Computed values

| Crystal | Space group | Case | Theory | Remark | Result | experimental value |
|---|---|---|---|---|---|---|
| Na2Al2SiGe | P4mm | - | PET-OMat-S (machine-learned potential) | - | elastic tensor component C44 22.65 GPa | - |
| HfNbN2 | P4/mmm | - | MACE-MPA-0 (machine-learned potential) | - | elastic tensor component C44 54.56 GPa; ν_VRH 0.356; vL (polycrystal) 6.184 km/s; vt (polycrystal) 2.928 km/s; elastic Debye temperature θD 436.4 K | - |
| CoNi₂Fe | No. 119 | - | PET-OMat-S (machine-learned potential) | - | elastic tensor component C44 135.4 GPa; ν_VRH 0.294; vL (polycrystal) 5.791 km/s; vt (polycrystal) 3.129 km/s; elastic Debye temperature θD 467.2 K | - |
| LaSc₂N₃ | No. 164 | - | DFT (PBEsol) | - | elastic tensor component C44 115.7 GPa | - |
| TiNiCuCd | No. 99 | - | MACE-MPA-0 (machine-learned potential) | - | elastic tensor component C44 51.17 GPa; ν_VRH 0.328; vL (polycrystal) 4.480 km/s; vt (polycrystal) 2.269 km/s; elastic Debye temperature θD 306.5 K | - |
| Fe3RhN | Pm-3m | - | RPBE | - | elastic tensor component C44 32.77 GPa; highest spin moment of any atom 2.771 μ_B; ν_VRH 0.374; vL (polycrystal) 5.311 km/s; vt (polycrystal) 2.379 km/s; elastic Debye temperature θD 351.3 K | - |
| AuCuSn₂ | No. 162 | - | PET-OMat-S (machine-learned potential) | - | elastic tensor component C44 34.60 GPa; ν_VRH 0.288; vL (polycrystal) 3.479 km/s; vt (polycrystal) 1.899 km/s; elastic Debye temperature θD 225.9 K | - |
| platinum | - | - | DFT (PBEsol) | - | elastic tensor component C44 83.16 GPa; ν_VRH 0.390; vL (polycrystal) 4.223 km/s; vt (polycrystal) 1.794 km/s; elastic Debye temperature θD 244.3 K | C44 = 73.4 GPa (single crystal, 300 K, inelastic X-ray scattering), Poisson's ratio = 0.38 (293 K), longitudinal speed of sound = 3.96 km/s (polycrystal, 293 K), transverse speed of sound = 1730 m/s, or 1.73 km/s (293 K), Debye temperature = 225 K (average value) |
| Na₂Mn₂AsP | No. 99 | - | MACE-MPA-0 (machine-learned potential) | not the ground state | elastic tensor component C44 24.94 GPa | - |
| Mg₂HfSiO₆ | No. 146 | - | MACE-MPA-0 (machine-learned potential) | - | elastic tensor component C44 71.56 GPa; ν_VRH 0.253; vL (polycrystal) 6.831 km/s; vt (polycrystal) 3.928 km/s; elastic Debye temperature θD 597.6 K | - |
| titanium(III) nitride | - | lattice fixed to that of ScN | PBE+rVV10L | - | elastic tensor component C44 131.6 GPa; ν_VRH 0.156; vL (polycrystal) 7.587 km/s; vt (polycrystal) 4.845 km/s; elastic Debye temperature θD 703.6 K | unstrained TiN (Fm-3m): Poisson's ratio = 0.25, longitudinal speed of sound = 9.4 km/s (Brillouin scattering), transverse speed of sound = 5.72 km/s (Brillouin scattering), Debye temperature = 650 K; unstrained TiN (cubic, Fm-3m): C44 = 163 GPa |
| V2TiC3 | P-3m1 | - | PET-MAD-S 1.6 (machine-learned potential) | - | elastic tensor component C44 199.0 GPa | - |